RPBE run on MoSi2-type Ti₂Zn in I4/mmm, #139, (110) slab, 10.6 Å film finished: theoretical band gap = 0.00 eV
HSE06@PBE run on Al₂PSb in P3m1, #156 finished: theoretical band gap = 0.93 eV
HSEsol run on Ba₄F₄BrClI₂ in I4mm, #107 finished: theoretical band gap = 5.34 eV
HSE06@PBE run on MgZnHF3 in Cmcm, (110) surface, 13.5 Å film finished: theoretical band gap = 7.13 eV
PBEsol run on RuPdGeSi in P2₁, #4 finished: theoretical band gap = 0.00 eV
PBE run on PdAg₃ in I4/mmm, #139, (100) slab, 6.2 Å film finished: theoretical band gap = 0.00 eV
PBEsol run on TiNbO₄ in Imm2, #44, (100) slab, 7.8 Å film finished: theoretical band gap = 0.00 eV
PBE+D3(BJ) run on BeZnSTe in R3m, #160, (11-20) slab, 7.8 Å film finished: theoretical band gap = 2.27 eV
HSE06@PBE run on Mo₃WSe₆Te₂, nanosheet finished: theoretical band gap = 1.74 eV
r2SCAN run on Y₂Ni₂Ge in Immm, #71, (100) slab, 6.1 Å film finished: theoretical band gap = 0.00 eV
HSE03 run on ZrTiO₄ in Pmmm, #47 finished: theoretical band gap = 3.11 eV [measured: ZrTiO4 (alloy, Pbcn): band gap 3.65 eV (diffuse reflectance at room temperature)]
LDA run on WMo₂SnTe₈ in Pm, #6 finished: theoretical band gap = 0.00 eV
HSE06@PBE run on cubic InP in F-43m, #216 finished: theoretical band gap = 1.07 eV [measured: band gap 1.35 eV (sphalerite, at Γ)]
HSEsol run on TlBiSeTe in R3m, #160, (11-20) slab, 8.7 Å film finished: theoretical band gap = 1.22 eV
HSE06@PBE run on NaBa₂O₆Cl in Fm-3m, #225 finished: theoretical band gap = 2.83 eV
LDA run on Y₂C₂IBr in Cm, #8 finished: theoretical band gap = 0.00 eV
optB88-vdW run on CdSnPAs in R3m, (11-20) surface, 4.2 Å film finished: theoretical band gap = 1.15 eV
HSE06@PBE run on Ag2ZnSiS4 in Pc finished: theoretical band gap = 2.93 eV [measured: optical gap 3.28 eV (at an unstated temperature, by diffuse reflectance spectroscopy)]
PBE+D3(BJ) run on cubic AlP, (110) slab, 9.7 Å film finished: theoretical band gap = 1.00 eV [measured: bulk AlP (F-43m): band gap 2.45 eV (300 K, indirect)]
r2SCAN run on VNbO₄ in I4₁md, #109 finished: theoretical band gap = 0.36 eV
GW (G₀W₀@PBE) run on InVO₄ in Cmcm, #63 finished: theoretical band gap = 5.17 eV
HSE06@PBE run on In2SeS in R3m, sheet, 2 layers finished: theoretical band gap = 1.85 eV
SCAN run on Ga2AlP3 in Imm2, (100) surface, 5.8 Å film finished: theoretical band gap = 0.66 eV
WC run on CrB-type CaSi, (001) slab, 11.7 Å film finished: theoretical band gap = 0.00 eV